DFT results

ZrNbN2 (P4/nmm) by r²SCAN → formation energy -1.52 eV per atom
Ta4Ni3P4 (No. 6) by r²SCAN → formation energy -0.82 eV per atom
CsRbPbS3 (No. 2), start: r²SCAN by G₀W₀@r²SCAN → smallest direct quasiparticle gap from G0W0 on top of r2SCAN 3.17 eV, energy of the minimum direct gap above E_g in r²SCAN-based G₀W₀ 0.00 eV
Pd10InGaAs2 (P4/mmm) by r²SCAN → V/N 15.8 Å^3/atom
Zn4GaAlAs2Se4 (No. 3), carriers: holes by HSE06 → HSE06 m_h* in the lightest direction without SOC 0.50 mₑ, m_h* (HSE06, no SOC, heaviest direction) 0.80 mₑ, assured DOS mass m_d* for holes from non-SOC HSE06 1.01 mₑ, N_v*K* for holes (HSE06 without SOC) 2.2, assured hole Fermi surface complexity factor (HSE06, without SOC) 2.2, min[E_VB(k) − E_(VB−1)(k)] near the VBM (HSE06, SOC neglected) 0.01 eV
Sc2ZrTi2N5 (No. 166) by PBEsol → theoretical electronic band gap 0.00 eV
KCr3Ir2S8(20-1) (No. 12) by r²SCAN (remark: may be polar) → E_surf 0.57 J/m2
TlAg8Cu8Al15S32 (P-4) by r²SCANh → theoretical E_g (with SOC) 1.71 eV, crystallographic density D_x 3.91 g/cc, energy relative to competing phases 40 meV/atom
La2Ni2Cu(010) (No. 63) by RPBE (remark: on (010), next to La and Ni) → activation barrier E_a for dissociating gaseous N2 on the surface, calculated with the RPBE functional 0.42 eV, RPBE energy barrier for N2 dissociation from the molecularly adsorbed state 1.17 eV, DFT-RPBE transition state energy for dissociative chemisorption of N2 0.42 eV, final-state energy E_FS for N2 dissociation (adjacent fragments, RPBE) -1.48 eV
Y5GaTe4 (No. 166) by r²SCAN+rVV10 → shear modulus G 29 GPa, Young modulus 76 GPa
CrB-type ThCo by r²SCAN+rVV10 → shear modulus G 23 GPa, Young modulus 65 GPa
Sn2O(211) (No. 72) by r²SCAN (remark: perhaps lowered by a distortion) → E_surf 0.23 J/m2
KPb12MoS14 (No. 148) by r²SCAN+rVV10 → V/N 25.9 Å^3/atom
LiMg3NiO5 (No. 8) by r²SCAN+U → V/N 8.9 Å^3/atom
KAlTe2(101) (No. 122) by r²SCAN+rVV10 → E_surf 0.38 J/m2
PdSbO4 (P21/c) by r²SCAN → shear modulus G 60 GPa, Young modulus 163 GPa
Ag5Hg2In5(SO4)12(11-1) (No. 3) by r²SCAN (remark: perhaps lowered by a distortion) → E_surf 0.49 J/m2
Al2AsS (No. 164) by HSE06 → theoretical electronic band gap 1.55 eV
Ga2SbAs (No. 26) by r²SCAN → formation energy -0.31 eV per atom
paramelaconite (Cu4O3) by r²SCAN+U → formation energy -0.71 eV per atom
ZnCN2 (No. 122) by r²SCAN+rVV10 → V/N 12.8 Å^3/atom; vs measured: volume 13.16 Å³/atom (293 K, diffraction)
Bi5AlTiSi5O21 (No. 1) by B3LYP → theoretical electronic band gap 4.50 eV
SnSiF6(2-1-16) (No. 148) by r²SCAN+rVV10 → E_surf 0.34 J/m2
YAsTe (No. 129) by a learned potential, on slabs that it relaxed and DFT didn't → Wulff-averaged surface energy from slabs optimized by a machine learning interatomic potential without DFT relaxation 0.62 J/m2, fractional contribution of the dominant facet family to the Wulff surface area, using MLFF-relaxed rather than DFT-relaxed slabs 52 %, flatness of the Wulff polyhedron based on surface slabs relaxed only with a machine-learned force field 1.87, Wulff shape elongation (MLIP-relaxed slabs, no DFT relaxation) 1, Wulff shape sphericity (MLIP-relaxed slabs, no DFT relaxation) 0.83
Be3Hf2O7 (No. 113) by r²SCAN → formation energy -3.26 eV per atom
Mo2O3 (No. 60) by r²SCAN → compression modulus 280 GPa
ScB2 (No. 141) by r²SCAN → compression modulus 197 GPa; vs measured: ScB2 (P6/mmm): bulk modulus 196 GPa (powder, high-pressure X-ray diffraction)
Hf5Ge4 (No. 62) by r²SCAN → shear modulus G 80 GPa, Young modulus 200 GPa
NaSr2YMg8N8 (C2/m) by r²SCAN → theoretical electronic band gap 2.45 eV
Zr2Ni2Cu5 (C2/m) by r²SCAN → formation energy -0.25 eV per atom
Sr2LaSbS2(01-12) (No. 164) by r²SCAN+rVV10 → E_surf 0.50 J/m2
Y3Si2(10-11) (No. 148) by r²SCAN → E_surf 1.14 J/m2